## rock-salt CaO in Fm-3m, cubic
r2SCAN meta-GGA results
lattice constant a: 4.809 Å
theoretical density: 3.349 g/cm³
average nearest-neighbor distance: 2.405 Å
minimum distance from Ca to any other atom: 2.405 Å
experiment: a = 4.81 Å (powder, X-ray diffraction), density 3.35 g/cm³ (halite, calculated from molar volume)

## η-AuSn4 in Ccce, orthorhombic, -1.6% axial strain in the [001] direction
r2SCAN meta-GGA results
lattice constant a: 6.524 Å
unit-cell parameter b: 12.10 Å
lattice parameter c: 6.428 Å
theoretical density: 8.792 g/cm³
average nearest-neighbor distance: 2.891 Å
shortest center-to-vertex distance in the Au coordination polyhedron: 2.891 Å
experiment: AuSn4 (Ccce): a = 6.516 Å (298 K, Bond X-ray diffractometry, on the paper's own axes); unstrained AuSn4 (η, PtSn4 type, Aea2): density 9.2 g/cm³

## tetragonal HfNbO4 in I-4m2, tetragonal, at a pressure of 4 GPa
r2SCAN meta-GGA results
lattice constant a: 3.973 Å
lattice parameter c: 10.12 Å
theoretical density: 6.976 g/cm³
average nearest-neighbor distance: 2.034 Å
shortest center-to-vertex distance in the Hf coordination polyhedron: 2.040 Å
longest Hf bond length in the first coordination shell: 2.120 Å

## cubic InAl3As4 in P-43m, cubic
r2SCAN meta-GGA results
lattice constant a: 5.779 Å
theoretical density: 4.263 g/cm³
average nearest-neighbor distance: 2.486 Å

## cubic Mo3Co in Pm-3n, cubic
r2SCAN meta-GGA results
lattice constant a: 4.875 Å
theoretical density: 9.939 g/cm³
average nearest-neighbor distance: 2.510 Å
average distance between Mo and its 14 nearest neighbours: 2.833 Å

## TaVPt2 in P4/mmm
r2SCAN meta-GGA results
lattice constant a: 2.736 Å
lattice parameter c: 4.026 Å
theoretical density: 17.14 g/cm³
average nearest-neighbor distance: 2.736 Å
average distance between V and its 12 nearest neighbours: 2.773 Å
average distance between Ta and its 12 nearest neighbours: 2.773 Å

## monoclinic Sn3O4 in P2_1/c, monoclinic, +3.6% (100) biaxial strain
r2SCAN+rVV10 results
lattice constant a: 7.969 Å
unit-cell parameter b: 5.020 Å
lattice parameter c: 5.956 Å
theoretical density: 5.878 g/cm³
average nearest-neighbor distance: 2.078 Å
shortest center-to-vertex distance in the O coordination polyhedron: 2.053 Å

## orthorhombic CdZn3Se4 in Pmm2, orthorhombic
HSE06 hybrid DFT results
lattice constant a: 4.097 Å
unit-cell parameter b: 8.227 Å
lattice parameter c: 5.816 Å
theoretical density: 5.289 g/cm³
average nearest-neighbor distance: 2.492 Å
average distance between Se and its 4 nearest neighbours: 2.518 Å

## rhombohedral CaZn2WO6 in R3, rhombohedral
r2SCAN meta-GGA results
lattice constant a: 5.374 Å
lattice parameter c: 14.25 Å
theoretical density: 6.301 g/cm³
average nearest-neighbor distance: 1.930 Å
average distance between Zn and its 3 nearest neighbours: 1.973 Å

## tetragonal MgTaCo2 in P4/mmm, tetragonal, +0.8% (001) biaxial strain
r2SCAN meta-GGA results
lattice constant a: 3.064 Å
lattice parameter c: 6.169 Å
theoretical density: 9.265 g/cm³
average nearest-neighbor distance: 2.617 Å
shortest center-to-vertex distance in the Mg coordination polyhedron: 2.753 Å
longest Mg bond length in the first coordination shell: 3.085 Å

## 1T-HfSe2 in P-3m1, -0.8% uniaxial strain along [11-20]
r2SCAN+D3(BJ) results
lattice constant a: 3.741 Å
lattice parameter c: 6.208 Å
theoretical density: 7.462 g/cm³
average nearest-neighbor distance: 2.657 Å
shortest center-to-vertex distance in the Se coordination polyhedron: 2.657 Å
longest Se bond length in the first coordination shell: 2.664 Å
experiment: unstrained HfSe2 (CdI2 type, P-3m1): a = 3.748 Å; unstrained HfSe2 (P-3m1): density 7.46 g/cm³

## trigonal SnSi2 in P3m1, trigonal, +2.4% (0001) biaxial strain
r2SCAN meta-GGA results
lattice constant a: 4.214 Å
lattice parameter c: 10.01 Å
theoretical density: 3.772 g/cm³
average nearest-neighbor distance: 2.499 Å
shortest center-to-vertex distance in the Sn coordination polyhedron: 2.589 Å
longest Sn bond length in the first coordination shell: 2.613 Å

## epsilon-Bi2O3 in Pccn
r2SCAN meta-GGA results
remark: doubtful: two programs disagree under PBEsol
lattice constant a: 5.113 Å
experiment: a = 4.955, b = 12.73, c = 5.585 Å (293 K, diffraction, on the paper's own axes)

## NaBaSF in P4/nmm, +3.6% uniaxial strain along [001]
r2SCAN meta-GGA results
lattice constant a: 4.274 Å
lattice parameter c: 10.03 Å
theoretical density: 3.830 g/cm³
average nearest-neighbor distance: 2.715 Å
shortest center-to-vertex distance in the Ba coordination polyhedron: 2.651 Å
longest Ba bond length in the first coordination shell: 2.651 Å

## Re2N in P63/mmc
r2SCAN meta-GGA results
lattice constant a: 2.838 Å
lattice parameter c: 9.816 Å
theoretical density: 18.74 g/cm³
average nearest-neighbor distance: 2.167 Å
experiment: a = 2.83, c = 9.88 Å (synchrotron powder X-ray diffraction)

## monoclinic ZrSe3 in P2_1/m, monoclinic, -2% axial strain in the [010] direction
r2SCAN+D3(BJ) results
lattice constant a: 5.444 Å
unit-cell parameter b: 3.684 Å
lattice parameter c: 9.533 Å
theoretical density: 5.748 g/cm³
average nearest-neighbor distance: 2.534 Å
shortest center-to-vertex distance in the Se coordination polyhedron: 2.347 Å
experiment: ZrSe3 (monoclinic quasi-1D ZrSe3, P21/m): a = 5.415, b = 3.753 Å (300 K, powder XRD, on the paper's own axes)

## SnPbGe4S2Te4 in Cm
HSE06 hybrid DFT results
lattice constant a: 22.97 Å
unit-cell parameter b: 4.165 Å
lattice parameter c: 7.222 Å
theoretical density: 6.030 g/cm³
average nearest-neighbor distance: 2.774 Å
∠(a, c) of the conventional cell: 108.3 °

## orthorhombic Ba2MgBi2 in Cmc2_1, orthorhombic
r2SCAN meta-GGA results
lattice constant a: 5.013 Å
unit-cell parameter b: 18.75 Å
lattice parameter c: 8.641 Å
theoretical density: 5.863 g/cm³
average nearest-neighbor distance: 3.201 Å

## Cs2PdSe2 in Immm
r2SCAN meta-GGA results
lattice constant a: 3.861 Å
unit-cell parameter b: 7.893 Å
lattice parameter c: 10.72 Å
theoretical density: 5.388 g/cm³
average nearest-neighbor distance: 2.976 Å

## tetragonal Cd3ZnTe4 in I-42m, tetragonal
HSE06 hybrid DFT results
lattice constant a: 6.459 Å
lattice parameter c: 12.90 Å
theoretical density: 5.634 g/cm³
average nearest-neighbor distance: 2.736 Å

## rhombohedral RaSrBr4 in R-3m, rhombohedral
r2SCAN meta-GGA results
lattice constant a: 5.434 Å
lattice parameter c: 26.39 Å
theoretical density: 4.675 g/cm³
average nearest-neighbor distance: 3.237 Å
shortest center-to-vertex distance in the Br coordination polyhedron: 3.162 Å
longest Br bond length in the first coordination shell: 3.831 Å

## tetragonal Pb3S2Se in I4/mmm, tetragonal, at a pressure of 1 GPa
HSE06 hybrid DFT results
lattice constant a: 4.246 Å
lattice parameter c: 18.00 Å
theoretical density: 7.827 g/cm³
average nearest-neighbor distance: 2.960 Å
shortest center-to-vertex distance in the Se coordination polyhedron: 3.003 Å
longest Se bond length in the first coordination shell: 3.057 Å

## hexagonal VNi5 in P-62m, hexagonal
r2SCAN meta-GGA results
lattice constant a: 4.304 Å
lattice parameter c: 4.001 Å
theoretical density: 8.909 g/cm³
average nearest-neighbor distance: 2.457 Å

## cubic CuAl in Pm-3m, cubic
r2SCAN meta-GGA results
lattice constant a: 2.957 Å
theoretical density: 5.816 g/cm³
average nearest-neighbor distance: 2.561 Å
average distance between Cu and its 8 nearest neighbours: 2.561 Å
experiment: CuAl (η, C2/m): density 5.31 g/cm³